First-principles data

r2SCAN+D3(BJ) gives a 2D form of GaS (gallium monosulfide) (R3̄m, #166) (2-layer stack) a VBM depth below vacuum of 6.12 eV. In the lab, GaS (P63/mmc) shows an ionisation energy of 6.5 eV (ultraviolet photoemission in ultrahigh vacuum).
DFT-PBE gives Au substituting for Pt in Na2Pt (Cmcm) (under +1.5% of biaxial strain in the (10-10) plane, 1 in 8) a lattice parameter a of 5.014 Å, a lattice constant c of 6.226 Å, a ⟨dNN⟩ (dopant site, 11-fold coordination) of 3.213 Å and a relative change in mean atomic volume of 0.476 %.
PET-OMat-S (machine-learned potential) predicts that a sheet of TaVSn4S2Se10 has a mixing energy relative to isostructural VSn₂SSe₅ and TaSn₂SSe₅ sheets of -3.423 meV atom⁻¹.
DFT (r2SCAN) predicts that PbSi₅C₆ (Cm, #8) has a volume of 11.4 Å^3/atom.